First-principles data

- InGaAs₂ (space group Pmm2): r2SCAN meta-GGA volume 21 Å³/atom
- ZrPd₂Au (space group I4/mmm): OFR2 volume 16 Å³/atom
- TiTa₂C₂ (space group Immm): HSE06 hybrid DFT volume 13 Å³/atom
- tetragonal GeP: DFT-LDA volume 17 Å³/atom; vs lab value: GeP (C2/m): volume 20.75 Å³/atom (90 K, diffraction)
- Ag₄SiGeTe₆ (space group Cm): N12 volume 30 Å³/atom
- Hf₂TiS₅Se (space group Cm), under uniaxial strain of +1.5% in the [100] direction: rVV10 volume 22 Å³/atom
- K₂Li₃I₅ (space group C2/m): MACE-MPA-0+D3(BJ) (machine-learned potential) volume 33 Å³/atom
- Al4AsSb3 (space group P-4m2), +2% uniaxial strain along [100]: DFT-LDA volume 27 Å³/atom
- Li₃Tl₂Br₅ (space group C2/m): DFT (PBEsol) volume 27 Å³/atom
- CaLaNi (space group Cmcm): r2SCAN+rVV10 volume 29 Å³/atom
- MgSnTe₂ (space group R-3m), at a pressure of 0.5 GPa: DFT (PBEsol) volume 28 Å³/atom
- Mg₂NiN₂ (space group C2/m), biaxial ε_∥ = -1.5%, (001) plane: HSE06 hybrid DFT volume 12 Å³/atom
- AlRh₂Ni (space group P4/mmm): N12 volume 13 Å³/atom
- Pt₂Si₃Ge (space group Pm): MACE-MPA-0 (machine-learned potential) volume 17 Å³/atom
- BaIn₂ (space group Imma), biaxial ε_∥ = -0.75%, (001) plane: HSE06 hybrid DFT volume 32 Å³/atom
- RbAgSe (space group P4/nmm): PET-OMat-S (machine-learned potential) volume 29 Å³/atom